LAK predicts that moschelite (HgI) (uniaxial [100] strain of +1.5%) has a harmonic average of the effective mass of holes over crystal directions of 0.602 mₑ.
AM05 predicts that AlN [F-43m] has an atomic volume of 10.5 Å³ per atom. Measurements on AlN (P63mc) find a volume of 10.43 Å³/atom (diffraction).
MACE-MPA-0 (machine-learned potential) predicts that ordered In<sub>0.5</sub>Ga<sub>0.5</sub>P<sub>0.5</sub>As<sub>0.5</sub> [P3m1, no. 156] has a min. optical phonon freq. at Γ (imag. as negative) of 59.07 cm^-1.
DFT (r2SCAN) gives ordered W<sub>0.5</sub>Mo<sub>0.5</sub>N [Pmm2, no. 25] (uniaxial [100] strain of -0.75%) an a-axis lattice constant of 2.839 Å, a b of 2.878 Å, a lattice parameter c of 4.973 Å, a volumetric mass density of 12.58 g/cm^3, a mean nearest-neighbour (NN) spacing of 2.170 Å and a shortest Mo nearest-neighbour distance of 2.179 Å.
DFT-PBEsol gives MnTe [P6<sub>3</sub>/mmc, no. 194] a mean carrier speed at the Fermi energy of 3.235 10⁵ m/s and a largest on-site spin moment of 3.573 Bohr magnetons. When it is measured, the ordered moment is 4.62 μB (for Mn, at 2 K, by neutron diffraction, on a single crystal).
DFT (LDA) gives VOF<sub>3</sub> [P2<sub>1</sub>/c, no. 14] ((010) biaxial strain, ε<sub>∥</sub> = +1.5%, ε<sub>⊥</sub> = 0) a harmonic average of the effective mass of holes over crystal directions of 6.401 mₑ.
DFT-PBEsol predicts that Ga<sub>2</sub>InSb<sub>3</sub> [I-4m2, no. 119] has a min. optical phonon freq. at Γ (imag. as negative) of 40.67 cm^-1.
DFT-PBEsol gives Sc<sub>2</sub>GaBN<sub>4</sub> [Pm, no. 6] (fixed GaAl<sub>2</sub>BN<sub>4</sub> cell) a theoretical minimum direct band gap of 2.651 eV.